[PBE+D3(BJ)] tetradymite-type Sb₂SeTe₂, ε_biax = +2.25% in the (0001) plane, all other strains zero: mean distance to the closest neighbouring atom = 3.015 Å, minimum first-shell coordination distance d_min of Sb = 3.012 Å, distance from Sb to its farthest first-shell neighbor = 3.026 Å
[DFT-LDA] ScSb₃SeTe₅ (Pm): effective mass of electrons = 0.23 m₀
[DFT (PBEsol)] Co₂Ni₃Cu₂ (Cm), under uniaxial strain of +0.8% in the [001] direction: mean atomic volume = 10.7 Å3/atom
[DFT (PBE)] ordered In₀.₅Ga₀.₅N (P4̄m2), under uniaxial strain of +3% in the [110] direction, other dimensions fixed: calculated band gap = 0.00 eV; vs expt.: In0.5Ga0.5N (alloy, wurtzite, P63mc): band gap 1.75 eV (film, 295 K, optical absorption)
[PET-MAD-S 1.6 (machine-learned potential)] ordered Ge₀.₅Si₄.₅C (P3m1), under biaxial strain of +2.25% in the (0001) plane: mean atomic volume = 17.7 Å3/atom
[EAM (force field)] TaWMo₂ (P2/m), under biaxial strain of -1% in the (001) plane: mean atomic volume = 16.0 Å3/atom
[DFT (PBEsol)] ZrMoN2 (P-3m1): near-Fermi-level density of states (DOS, window half-width ≈ 0.2 eV) = 0.323 states/eV per atom, average Fermi velocity = 3.606 10⁵ m/s
[DFT (PBE)] InGaAl₂P₄ (P4̄2m), under uniaxial strain of -2.4% in the [001] direction: a-axis length = 5.666 Å, c-axis length = 5.466 Å, ρ_calc = 3.429 g/cc, mean distance to the closest neighbouring atom = 2.408 Å, minimum first-shell coordination distance d_min of In = 2.532 Å, distance from In to its farthest first-shell neighbor = 2.532 Å